Computed values

the study of a defect (r2SCAN+rVV10, against HSE06's band edges) predicts that a zirconium-for-aluminum substitution (Zr(Al)) in cadmium aluminum tin nitride (CdAl2SnN4) in Pc has a defect formation energy for a midgap Fermi level, minimized over the allowed atomic chemical potentials of 0.14 eV.
DFT (r2SCAN) gives tungsten aluminum carbide (W6Al2C5) in P6_3/mmc a calculated density of 13.23 g/cm3, an energy relative to competing phases of 58 meV per atom, a cohesive energy per atom of 7.28 eV atom⁻¹ and an electronic density of states at the Fermi level N(EF) of 0.19 per eV per atom.
DFT (r2SCAN) gives a MgBe2(PO4)2(01-12) slab in P-3c1 an ionization potential (IP) of 7.8 eV.
DFT (r2SCAN) gives CaGe2S5 in Cmce a bulk elastic modulus of 29 GPa.
HSE06, as a correction to r2SCAN+rVV10 predicts that the (001) facet of cadmium sulfide (CdS) in P4/nmm has a HSE06 ionization potential of the most stable surface of 6.85 eV and an EA (HSE06) of 4.82 eV. In experiments on CdS (P63mc), the ionisation energy is 7.26 eV (photoemission) and the electron affinity is 4.8 eV (single crystal, photoemission).
hybrid DFT (HSE06) gives barium magnesium telluride (Ba2MgTe3) in Pnma a ΔHf of -1.7 eV atom⁻¹.
DFT (r2SCAN) gives MnTi3Te6 in R-3 a highest magnetic moment on any atom of 4.25 Bohr magnetons, a magnetization of 0.13 T, a magnitude of the spin polarisation P at the Fermi energy of 84 % and an energetic preference for ferromagnetism over the lowest-lying alternative ordering of 11 meV per magnetic atom.
DFT (r2SCAN) predicts that the (10-11) facet of zinc molybdenum nitride (ZnMoN2) in P6_3mc (remark: may be polar) has a surface energy of 2.1 J/m².
DFT (r2SCAN) predicts that K2Ba5Nb8O26 in C2/m has an average volume per atom of 16 Å³/atom.
DFT (r2SCAN) predicts that thallium scandium oxide (TlScO2) in R-3m has a net magnetization of 0.0 μB/atom.
r2SCAN+rVV10 predicts that manganese molybdenum sulfide (MnMo17S36) in Amm2 (remark: the magnetic order is undecided) has a net magnetization of 0.0 μB/atom.
DFT (PBEsol) predicts that yttrium nickel antimonide (Y3NiSb3) in P4/nmm has a calculated density of 6.52 g/cm3, an energy relative to competing phases of 40 meV per atom and an electronic density of states at the Fermi level N(EF) of 0.23 per eV per atom.
a search for hops corrected in HSE06 (with a learned potential, which alone relaxed some or all structures) predicts that MoO3 in I23 (ion: O, by: vacancy, directions: 3) has an activation energy for oxygen migration in all three dimensions by the vacancy mechanism, calculated with HSE06 of 0.23 eV.
the study of adsorption in HSE06 (starting from r2SCAN's structures) predicts that the (0001) facet of zinc niobium sulfide (ZnNb4S8) in P6_3mc has an E_ads(H) from HSE06 of -0.42 eV.
DFT (r2SCAN) gives GeSiTe2 in R3m an ion-clamped dielectric constant (r²SCAN) of 40.81.
the study of a defect (r2SCAN, against HSE06's band edges) predicts that a beryllium-for-aluminum substitution (Be(Al)) in indium aluminum sulfide (In5Al7S18) in P1 has a defect formation energy for a midgap Fermi level, minimized over the allowed atomic chemical potentials of 0.66 eV.
DFT (r2SCAN) gives Ba4Pb2CuTi4TaNb2O22 in P4/mmm a net magnetization of 0.0 μB/atom.
DFT (r2SCAN) predicts that Sc3CO2 in P63/mmc has a ΔHf of -2.3 eV atom⁻¹.
DFT (r2SCAN) gives titanium lead oxide (Ti6Pb2O) in P-3m1 an average volume per atom of 17 Å³/atom.
HSEsol predicts that potassium lead copper iodide (K7Pb4CuI16) in Pm has a ΔHf of -1.1 eV atom⁻¹.
DFT (r2SCAN) gives W7Re2B4C7 in Pmm2 a modulus of rigidity of 296 GPa and a modulus of elasticity in tension of 709 GPa.
DFT (r2SCAN) gives lead technetium oxide (Pb8Tc2O11) in P4/nnc a net magnetization of 0.0 μB/atom.
hybrid DFT (HSE06) gives thulium copper oxide (TmCuO2) in P6_3/mmc (remark: 4f levels left out) a calculated Eg (direct) of 4.11 eV and a calculated band gap including spin-orbit coupling of 3.96 eV.
derived from HSE06, and from the study of doping limits (r2SCAN, against HSE06's band edges) gives CsAlSi3As4 in P2 an energy difference between the n-type and p-type doping limits of 0.33 eV.